Crystal; Space group; Case; Method; Remark; Result; expt.
SnSi5; Imm2; -; DFT (LDA); -; CBM effective mass 0.26 m0; -
ordered Ge0.5Si0.5O2; P21; -; PBE+D3(BJ); -; harmonic mean of the directional hole effective masses 2.304 m0; -
Cu2InGaO4; P-3m1; at 12 GPa; DFT-HSE06; -; computed band-gap energy 2.1 eV; -
In5AlP4As2; P3m1; ε_biax = -3% in the (0001) plane, all other strains zero; HSE06@PBE; -; computed lowest direct bandgap 1.288 eV; -
B2CS; P3m1; -; GW (G0W0 from PBE); -; computed band-gap energy 2.3 eV; -
SrPbZr2O6; P4/mmm; -; HSE06@PBE; -; computed lowest direct bandgap 4.506 eV; -
KAlNb2O6; I-42m; -; SevenNet-0 (machine-learned potential); without LO-TO splitting; highest phonon wavenumber at q = 0 (without LO–TO splitting) 715 1/cm; -
CaZnPI; R3m; -; HSE06@PBE; -; computed band-gap energy 2.5 eV; -
LuAgF4; R-3m; -; DFT-PBE; doubtful; average volume per atom 15 Å3/atom; -
AlGaSnO5; P2/m; -; SevenNet-l3i5 (machine-learned potential); -; bulk modulus B0 150 GPa; -
Zr3GeO8; P-43m; -; LAK; -; formation energy per atom -3.3 eV per atom; -
PrV4P12; Immm; -; DFT-PBE; -; formation energy per atom -0.4 eV per atom; -
rock-salt germanium monotelluride; -; -; PET-MAD-S 1.6 (machine-learned potential); -; average volume per atom 27 Å3/atom; volume = 27.27 Å³/atom (diffraction)
Cd6S5Se; P-3m1; -; DFT-PBE; -; average volume per atom 21 Å3/atom; -
ordered Ba0.5Sr0.5HfO3; R3m; -; DFT-PBEsol; doubtful; formation energy per atom -3.5 eV per atom; -
HfSnW2N4O4; Cm; -; DFT-PBE; doubtful; harmonic mean of the directional hole effective masses 2.126 m0; -